Formula, Space group, Case, Method, Remark, Computed energy band gap [eV], experimental value
orthorhombic AgH2OCl, "Pmma, No. 51", ε_biax = -1% in the (001) plane, LDA, -, 1.42, -
orthorhombic KAlSeTe, "P2221, No. 17", -, PBEsol+D3(BJ), -, 2.05, -
BaSr2GaO4F, I4/mcm, -, r²SCAN, -, 4.73, -
orthorhombic KTlInF7, "Amm2, No. 38", -, HSE06, -, 4.65, -
tetragonal Rb2VSeCl5, "I4mm, No. 107", fixed Rb2NbSeCl5 cell, vdW-DF3-opt1, -, 0.56, -
akimotoite (magnesium metasilicate), -, -, HSE06, -, 8.20, "MgSiO3 (enstatite, Pbca): band gap 8.8 eV (300 K, normal-incidence specular reflectance)"
cubic perovskite lead metastannate, -, -, HSE06, -, 2.54, "PbSnO3 (Fd-3m): band gap 2.8 eV (powder, UV-vis diffuse reflectance)"
tetragonal CuGa3As2Se2, "P-4m2, No. 115", -, HSE06, -, 0.94, -
tetragonal Ag2CoNiAl4, "P4mm, No. 99", -, PBEsol, -, 0.00, -
rhombohedral sodium monoxide (Na2O), "R-3m, No. 166", -, CAM-B3LYP, -, 5.37, -
monoclinic C6FI2N3O6, "C2, No. 5", fixed C6HI2N3O6 cell, HSE06+D3(BJ), -, 2.68, -
cubic La2ScAlSe6, "Fm-3m, No. 225", -, r²SCAN, -, 1.12, -
tetragonal Ni9Al2Si, "P4/mmm, No. 123", P = 4.5 GPa, PBEsol, -, 0.00, -
orthorhombic Mn2C, "Pnnm, No. 58", [010] axis strained uniaxially by +0.8%, PBEsol, -, 0.00, -
tetragonal NaLiTlPO4, "I-4, No. 82", -, DSH, -, 6.02, -
trigonal KLi2LaBi2, "P-3m1, No. 164", -, WC, -, 0.61, -
tetragonal xenon(II) fluoride (XeF2), "I4/mmm, No. 139", [001] axis strained uniaxially by -1.5%, DD-PBE0, -, 7.19, -
Ti2Pd2GaSb, Ama2, at 10 GPa, HSE06, -, 0.94, -
tetragonal Sr2NiSO6, "I4/m, No. 87", -, PBEsol, -, 0.00, -
MnFe3N4, P-43m, -, AM05, -, 0.00, -
BaAgAsO4, P-42c, on the lattice of BaAgPO4, PBEsol+D3, -, 1.86, -
monoclinic C14H24N2NiO15P4, "C2/c, No. 15", P = 0.5 GPa, M08-SO, -, 6.60, -
tetragonal CeIrAl4Ga2, "P4/mmm, No. 123", P = 3 GPa, r²SCAN, -, 0.00, -
tetragonal Ga2TeSe4, "I4/m, No. 87", [001] axis strained uniaxially by -1%, r²SCAN, -, 1.74, -
monoclinic LuS2, "P21/c, No. 14", -, r²SCANh, -, 1.00, -
hexagonal rhenium ditelluride (ReTe2), "P-6m2, No. 187", -, r²SCAN, -, 0.00, -
rhombohedral germanium carbide (GeC), "R3m, No. 160", fixed SiC cell, HSE06, -, 2.96, -
rhombohedral Hf2Mg2C, "R-3m, No. 166", fixed Hf2In2C cell, rMS-RPBEl, -, 0.00, -
tetragonal Sr2Zn3Al5, "P-4m2, No. 115", "(110)-plane biaxial strain: +3%, cell clamped out of plane", PBEsol+D3(BJ), -, 0.00, -
trigonal CsSnPBr6, "P312, No. 149", -, vdW-DF-cx, -, 2.16, -
tetragonal VRuCo2, "P4/mmm, No. 123", -, r²SCAN, -, 0.00, -
rhombohedral Cd2Zn3S2Te3, "R3m, No. 160", -, PBEsol, doubtful: the gap is so narrow that the bands may be crossed or inverted, 0.03, -